Calculated properties

At the r²SCAN level, Ba$_{3}$As$_{2}$O$_{2}$Se$_{6}$ [P-3m1] shows a mass density of 4.662 g/cm³, an average nearest-neighbour interatomic distance of 2.226 Å, a unit-cell parameter a of 7.359 Å, a length of lattice vector c of 8.109 Å and an average As nearest-neighbor distance of 1.689 Å.
At the PBEsol level, ordered HgSi$_{0.25}$Ge$_{0.75}$S [Cm] shows a mass density of 7.415 g/cm³, an average nearest-neighbour interatomic distance of 2.588 Å, a length of lattice vector b of 6.823 Å, a length of lattice vector c of 7.332 Å, a β (conventional cell) of 90.69 ° and an average distance between Ge and its 3 nearest neighbours of 2.466 Å.
According to r²SCAN, InNbO$_{4}$ [I4$_{1}$/a] has a mass density of 6.519 g/cm³, an average nearest-neighbour interatomic distance of 1.937 Å, a unit-cell parameter a of 5.063 Å, a length of lattice vector c of 10.80 Å and an average distance between Nb and its 4 nearest neighbours of 1.886 Å.
At the r²SCAN level, BePb$_{3}$S$_{4}$ [P-43m] shows a mass density of 5.461 g/cm³, an average nearest-neighbour interatomic distance of 2.427 Å, a unit-cell parameter a of 6.134 Å and an average distance between Pb and its 4 nearest neighbours of 2.855 Å.
According to r²SCAN, Zr$_{2}$CuAuIn$_{2}$ [P-4m2] has a mass density of 8.743 g/cm³, an average nearest-neighbour interatomic distance of 2.719 Å, an average distance between Au and its 8 nearest neighbours of 2.787 Å and an average distance between Cu and its 8 nearest neighbours of 2.709 Å.
According to r²SCAN, TiRuIr$_{2}$O$_{8}$ [Imm2] has a mass density of 8.664 g/cm³, an average nearest-neighbour interatomic distance of 1.953 Å, a unit-cell parameter a of 6.383 Å, a length of lattice vector b of 6.425 Å, a length of lattice vector c of 6.181 Å and an average distance between Ru and its 6 nearest neighbours of 1.969 Å.
At the PBEsol level, W3Pt [Pm-3n] shows a mass density of 20.00 g/cm³, an average nearest-neighbour interatomic distance of 2.567 Å, a unit-cell parameter a of 4.986 Å and an average distance between W and its 14 nearest neighbours of 2.897 Å.
According to PBEsol, ZnCuS$_{2}$ [P-4m2] has a mass density of 4.447 g/cm³, an average nearest-neighbour interatomic distance of 2.257 Å, an average distance between Zn and its 4 nearest neighbours of 2.300 Å and an average distance between Cu and its 4 nearest neighbours of 2.243 Å.
According to r²SCAN, AgCd2BSe4 [I-4] has a mass density of 5.730 g/cm³, an average nearest-neighbour interatomic distance of 2.300 Å, a unit-cell parameter a of 5.779 Å, a length of lattice vector c of 11.44 Å and an average distance between Cd and its 4 nearest neighbours of 2.678 Å.
According to r2SCAN+D3(BJ), Po$_{6}$Bi$_{2}$As$_{4}$Se$_{3}$ [C2/m] has a mass density of 8.020 g/cm³, an average nearest-neighbour interatomic distance of 2.870 Å, a unit-cell parameter a of 7.194 Å, a length of lattice vector b of 12.44 Å, a length of lattice vector c of 10.49 Å and a β (conventional cell) of 102.9 °.
At the r²SCAN level, Y$_{4}$MnRe$_{5}$Ni$_{2}$Si$_{8}$ [I-42m] shows a mass density of 8.499 g/cm³, an average nearest-neighbour interatomic distance of 2.537 Å, a unit-cell parameter a of 5.663 Å, a length of lattice vector c of 20.52 Å, an average distance between Mn and its 4 nearest neighbours of 2.442 Å and an average distance between Re and its 4 nearest neighbours of 2.415 Å.
At the r²SCAN level, RhIrPt$_{2}$ [F222] shows a mass density of 19.49 g/cm³, an average nearest-neighbour interatomic distance of 2.739 Å, an average distance between Pt and its 12 nearest neighbours of 2.743 Å and an average distance between Ir and its 12 nearest neighbours of 2.743 Å.
At the PBEsol level, ordered Mg$_{0.125}$Hg$_{0.875}$S$_{0.25}$Te$_{0.75}$ [Pm] shows a mass density of 7.242 g/cm³, an average nearest-neighbour interatomic distance of 2.678 Å, a unit-cell parameter a of 7.991 Å, a length of lattice vector b of 4.456 Å, a length of lattice vector c of 14.78 Å and a β (conventional cell) of 100.2 °.
According to r²SCAN, ordered ScTa$_{0.75}$Nb$_{0.25}$O$_{4}$ [C2] has a mass density of 6.321 g/cm³, an average nearest-neighbour interatomic distance of 1.950 Å, a unit-cell parameter a of 9.592 Å, a length of lattice vector b of 11.40 Å, a length of lattice vector c of 7.029 Å and a β (conventional cell) of 132.9 °.
According to r²SCAN, Zr$_{2}$V$_{2}$Cu$_{3}$AgGa$_{8}$ [Fmm2] has a mass density of 7.619 g/cm³, an average nearest-neighbour interatomic distance of 2.629 Å, a unit-cell parameter a of 7.622 Å, a length of lattice vector b of 7.647 Å, a length of lattice vector c of 17.06 Å and an average distance between Cu and its 12 nearest neighbours of 2.703 Å.
At the HSE06 level, Bi$_{5}$As$_{3}$Se$_{12}$ [Pm] shows a mass density of 6.143 g/cm³, an average nearest-neighbour interatomic distance of 2.600 Å, a unit-cell parameter a of 11.40 Å, a length of lattice vector b of 3.961 Å, a length of lattice vector c of 13.28 Å and a β (conventional cell) of 90.20 °.
At the HSE06+D3 level, BiSbSSeTe [Pm] shows a mass density of 6.462 g/cm³, an average nearest-neighbour interatomic distance of 2.795 Å, a unit-cell parameter a of 7.125 Å, a length of lattice vector b of 4.118 Å, a length of lattice vector c of 10.17 Å and a β (conventional cell) of 101.3 °.
According to r²SCAN, BaSrCaLaTe$_{4}$ [P2/m] has a mass density of 5.187 g/cm³, an average nearest-neighbour interatomic distance of 3.261 Å, a unit-cell parameter a of 8.113 Å, a length of lattice vector b of 4.669 Å, a length of lattice vector c of 8.185 Å and a β (conventional cell) of 109.3 °.
According to r2SCAN+rVV10, Ge2SnClF7 [Cm] has a mass density of 3.861 g/cm³, an average nearest-neighbour interatomic distance of 1.985 Å, a unit-cell parameter a of 9.738 Å, a length of lattice vector b of 7.094 Å, a length of lattice vector c of 5.563 Å and a β (conventional cell) of 104.6 °.
According to r2SCAN+D3(BJ), BiSeCl [Pnma] has a mass density of 6.405 g/cm³, an average nearest-neighbour interatomic distance of 2.817 Å, a unit-cell parameter a of 7.141 Å, a length of lattice vector b of 4.020 Å, a length of lattice vector c of 11.68 Å and an average distance between Se and its 3 nearest neighbours of 2.802 Å.
According to r2SCAN+D3(BJ), HfTi$_{2}$Te$_{6}$ [P-31m] has a mass density of 6.797 g/cm³, an average nearest-neighbour interatomic distance of 2.789 Å, a unit-cell parameter a of 6.668 Å, a length of lattice vector c of 6.597 Å, an average distance between Ti and its 6 nearest neighbours of 2.781 Å and an average distance between Hf and its 6 nearest neighbours of 2.846 Å.
At the r²SCAN level, LaNiZn [P-62m] shows a mass density of 7.390 g/cm³, an average nearest-neighbour interatomic distance of 2.743 Å, a unit-cell parameter a of 7.240 Å, a length of lattice vector c of 3.906 Å and an average distance between Ni and its 6 nearest neighbours of 2.783 Å. When it is measured, a = 7.285, c = 3.938 Å (single crystal, single-crystal diffraction).
According to HSE06, ordered PbSe$_{0.375}$S$_{0.375}$Te$_{0.25}$ [F222] has a mass density of 7.849 g/cm³, an average nearest-neighbour interatomic distance of 3.043 Å, a unit-cell parameter a of 8.743 Å, a length of lattice vector b of 12.39 Å, a length of lattice vector c of 17.55 Å and an average distance between Se and its 6 nearest neighbours of 3.079 Å.
According to HSE06, ordered Sn$_{0.75}$Si$_{0.25}$O$_{2}$ [P3m1] has a mass density of 2.832 g/cm³, an average nearest-neighbour interatomic distance of 1.776 Å, a unit-cell parameter a of 5.924 Å, a length of lattice vector c of 9.884 Å, an average distance between Si and its 4 nearest neighbours of 1.626 Å and an average distance between Sn and its 4 nearest neighbours of 1.899 Å.
According to r²SCAN, ordered CuAlTe$_{0.5}$Se$_{0.5}$S [P1] has a mass density of 4.422 g/cm³, an average nearest-neighbour interatomic distance of 2.354 Å, a unit-cell parameter a of 5.560 Å, a length of lattice vector b of 5.567 Å, a length of lattice vector c of 10.96 Å and an average distance between Se and its 4 nearest neighbours of 2.417 Å.
At the HSE06 level, Zn$_{6}$S$_{2}$Te$_{3}$Se [P1] shows a mass density of 5.145 g/cm³, an average nearest-neighbour interatomic distance of 2.443 Å, a unit-cell parameter a of 7.121 Å, a length of lattice vector b of 7.137 Å, a length of lattice vector c of 7.137 Å and an average distance between Se and its 4 nearest neighbours of 2.494 Å.
At the PBEsol level, MgLa$_{2}$FeSe$_{5}$S [P1] shows a mass density of 5.878 g/cm³, an average nearest-neighbour interatomic distance of 2.477 Å, a unit-cell parameter a of 6.216 Å, a length of lattice vector b of 6.507 Å, a length of lattice vector c of 6.707 Å and an average distance between S and its 2 nearest neighbours of 2.372 Å.
According to r²SCAN, La$_{2}$CrNiO$_{6}$ [R-3] has a mass density of 6.913 g/cm³, an average nearest-neighbour interatomic distance of 2.032 Å, a unit-cell parameter a of 5.528 Å, a length of lattice vector c of 13.19 Å, an average distance between Ni and its 6 nearest neighbours of 2.014 Å and an average distance between Cr and its 6 nearest neighbours of 1.926 Å.
At the r2SCAN+rVV10 level, ZrNbSe3Te [Pm] shows a mass density of 6.114 g/cm³, an average nearest-neighbour interatomic distance of 2.661 Å, a unit-cell parameter a of 6.369 Å, a length of lattice vector b of 3.669 Å, a length of lattice vector c of 12.75 Å and a β (conventional cell) of 90.07 °.
According to HSE06+D3, P4SeS5 [P1] has a mass density of 2.461 g/cm³, an average nearest-neighbour interatomic distance of 2.127 Å, a unit-cell parameter a of 4.531 Å, a length of lattice vector b of 10.10 Å, a length of lattice vector c of 10.72 Å and an average distance between S and its 2 nearest neighbours of 2.118 Å.
According to PBEsol, Sn$_{3}$CdTe$_{4}$ [Cmmm] has a mass density of 6.820 g/cm³, an average nearest-neighbour interatomic distance of 3.072 Å, a unit-cell parameter a of 8.739 Å, a length of lattice vector b of 12.40 Å, a length of lattice vector c of 4.400 Å and an average distance between Sn and its 6 nearest neighbours of 3.119 Å.
According to HSE06, Rb$_{6}$Na$_{2}$Au$_{4}$BiSb$_{3}$ [Cm] has a mass density of 5.544 g/cm³, an average nearest-neighbour interatomic distance of 3.127 Å, a unit-cell parameter a of 12.91 Å, a length of lattice vector b of 13.33 Å, a length of lattice vector c of 8.018 Å and a β (conventional cell) of 123.5 °.